formula; space group; functional; result; measured
MoTa3Si2; Cmmm; DFT (r2SCAN); "density 12.16 g/cm³; mean distance to the nearest neighbour 2.682 Å; lattice constant a 4.334 Å; lattice constant b 12.26 Å; lattice constant c 3.572 Å; mean distance from the Ta site to its 12 nearest neighbours 2.837 Å"; -
Rh2LaB2C; I4/mmm; DFT (r2SCAN); "density 8.077 g/cm³; mean distance to the nearest neighbour 1.948 Å; lattice constant a 3.884 Å; lattice constant c 10.31 Å; mean distance from the C site to its 2 nearest neighbours 1.501 Å"; a = 3.896, c = 10.247 Å (polycrystal, powder X-ray diffraction)
TbOF; P4/nmm; DFT (PBEsol); "density 9.194 g/cm³; mean distance to the nearest neighbour 2.286 Å; lattice constant a 3.392 Å; lattice constant c 6.088 Å; mean distance from the Tb site to its 9 nearest neighbours 2.393 Å"; TbOF (phase not stated): density 7.89 g/cm³
ordered Sn0.5Ge0.5N; I-42d; DFT (r2SCAN); "density 6.310 g/cm³; mean distance to the nearest neighbour 2.038 Å; lattice constant a 5.510 Å; lattice constant c 7.604 Å; mean distance from the Sn site to its 4 nearest neighbours 2.554 Å"; -
PtCoMoTa; Pmmm; DFT (r2SCAN); "density 15.21 g/cm³; mean distance to the nearest neighbour 2.712 Å; lattice constant a 3.817 Å; lattice constant b 3.854 Å; lattice constant c 3.939 Å; mean distance from the Co site to its 12 nearest neighbours 2.737 Å"; -
B4N3P; Pm; DFT (r2SCAN); "density 3.294 g/cm³; mean distance to the nearest neighbour 1.627 Å; lattice constant a 4.540 Å; lattice constant b 2.713 Å; lattice constant c 4.757 Å; β of the conventional cell 90.14 °"; -
PtV; Pm-3m; DFT (r2SCAN); "density 13.52 g/cm³; mean distance to the nearest neighbour 2.697 Å; lattice constant a 3.115 Å; shortest distance from Pt to another atom 2.697 Å"; -
CdAu2GeTe4; I-42m; DFT (r2SCAN); "density 7.147 g/cm³; mean distance to the nearest neighbour 2.697 Å; lattice constant a 6.372 Å; lattice constant c 12.47 Å; mean distance from the Ge site to its 4 nearest neighbours 2.652 Å"; -